hexagonal ZnS, neutral missing S atom (VS), under -0.5% of biaxial strain in the (0001) plane, 36-atom cell, Zn-rich
functional: DFT-PBE
formation energy: 1.92 eV

AlB2 (space group P6/mmm), (11-20) surface, 12.0 Å film
functional: DFT-PBEsol
density of states within about 0.2 eV of the Fermi level: 0.163 states/eV per atom

Pd2Sb2TeSe (space group P2_1)
functional: DFT-PBEsol
density of states within about 0.4 eV of the Fermi level: 0.418 states/eV per atom
energy of mixing from PdSbSe and PdSbTe in the P213 structure: 12.97 meV/atom

C (space group Fd-3m), (111) surface, 4.1 Å film, hydrogen-capped
functional: DFT-PBE
surface energy relative to the bulk and H2 molecules: -0.963 J/m²

Fe2CoPd (space group P4/mmm)
functional: DFT-PBE
remark: without LO-TO splitting
highest zone-center phonon frequency: 252 cm-1

NiFe, slab model of the (110) surface, about 9 Å thick ({100} on the underlying cubic axes), with Ru for the outermost Fe
functional: DFT-PBE
work function: 4.84 eV

Pt6Li3Pd (space group Pm)
functional: DFT-PBEsol
volume: 14.1 Å³/atom

Rb2SbCl6 (111) (space group Fm-3m), 17.5 Å film
functional: DFT-PBE
density of states within about 0.2 eV of the Fermi level: 0.365 states/eV per atom

Re2N (space group P6_3/mmc)
functional: DFT-PBE
formation energy: 0.03 eV/atom
experimental value: Re2N (phase not stated): formation enthalpy = 1 kcal/mol (298 K)

ZrPtSi (001) (space group Pnma), 15.1 Å film
functional: DFT-PBEsol
mean distance to the nearest neighbour: 2.556 Å
distance between the film's outermost nuclei: 13.72 Å
shortest distance between two atoms: 2.416 Å

CaRuO3 (space group I4/mcm)
functional: DFT-PBEsol
net magnetic moment: 0.07 μB/atom

ScZnAlO4 (11-20) (space group R3m), 4.8 Å film
functional: DFT (r2SCAN)
remark: doubtful: it includes the strain energy of another functional's geometry
surface energy: 1.50 J/m2

Ag3Zn3Sn2 (space group Pmm2), substitutional Al impurity at the Sn site (AlSn) (site 2 of 2), 1 in 8
functional: DFT (r2SCAN)
lattice constant a: 4.622 Å
lattice constant b: 5.972 Å
lattice constant c: 5.271 Å
mean distance from the doped site to its 12 nearest neighbours: 2.854 Å
change in volume per atom: -2.523 %

WMoS2Se2 (space group Cm), two-dimensional crystal, 2 layers
functional: DFT (LDA)
remark: doubtful
ionization energy: 5.40 eV

Ta2NbC3 (10-10) (space group P-3m1), 11.0 Å film
functional: DFT (r2SCAN)
work function: 4.22 eV

PtAgCuZn (110) (space group Pmm2), 6.7 Å film
functional: r²SCAN+D3(BJ)-ATM+SOC
density of states within about 0.2 eV of the Fermi level: 0.393 states/eV per atom

AlN (11-20), 7.8 Å film
functional: DFT-PBE
electron affinity: 2.95 eV
experimental value: AlN (P63mc): electron affinity = 1.9 eV

CuAl2-type Ta2Ni
functional: DFT-PBEsol
density of states within about 0.4 eV of the Fermi level: 0.911 states/eV per atom

InAlO3 (space group R3c), neutral missing Al atom (VAl), 40-atom cell, from the pure elements
functional: SevenNet-0 (machine-learned potential)
formation energy: 11.02 eV

Ti2GeO6 (space group C2)
functional: DFT-PBE
volume: 18.2 Å³/atom

GaAl2PAs2 (11-20) (space group P3m1), 5.9 Å film
functional: DFT (r2SCAN)
electron affinity: 5.02 eV

2H-BaCoO3 (space group P6_3/mmc)
functional: DFT (r2SCAN)
lattice constant a: 5.657 Å
lattice constant c: 4.705 Å
experimental value: a = 5.65, c = 4.75 Å (powder X-ray diffraction)

AgBiS2 (11-20) (space group R-3m), 8.0 Å film
functional: PBE+D3(BJ)
remark: doubtful: it includes the strain energy of another functional's geometry
surface energy: 0.76 J/m2

θ-TaN (space group P-6m2), (11-20) surface, 8.8 Å film
functional: DFT-PBE
work function: 4.45 eV
experimental value: TaN (phase not stated): work function = 4.3 eV (film, approximate, gate metal)

Sb4Se3Te3, two-dimensional crystal
functional: DFT (r2SCAN)
remark: doubtful
electron affinity: 4.31 eV

Ca3Rh4Sn13 (space group Pm-3n)
functional: DFT (r2SCAN)
formation energy: -0.49 eV/atom

TiMo2Si6 (space group C222), neutral interstitial B (B_{i}), 36-atom cell
functional: DFT-PBE
density of states within about 0.4 eV of the Fermi level: 0.330 states/eV per atom

MgGePAs (11-20) (space group R3m), 6.0 Å film
functional: PBE+D3
density of states within about 0.2 eV of the Fermi level: 0.503 states/eV per atom

PdNiSi2 (space group Pmc2_1)
functional: DFT-PBE
remark: doubtful: it includes the strain energy of another functional's geometry
formation energy: -0.50 eV/atom

FePd (10-10) (space group R-3m), 3.9 Å film
functional: MACE-MPA-0 (machine-learned potential)
surface energy: 1.63 J/m2

RuCoNi2Si8 (space group R-3m)
functional: PET-OMat-S (machine-learned potential)
shear modulus (Hill average): 37.72 GPa
Young's modulus (Hill average): 104.5 GPa
elastic constant C11: 195.5 GPa
elastic constant C12: 124.4 GPa
elastic constant C13: 125.2 GPa
elastic constant C33: 224.4 GPa

HfZrPtS6, neutral Hf on the Pt site (HfPt) in a sheet, 36-atom cell, from the pure elements
functional: DFT-PBE
formation energy: -4.15 eV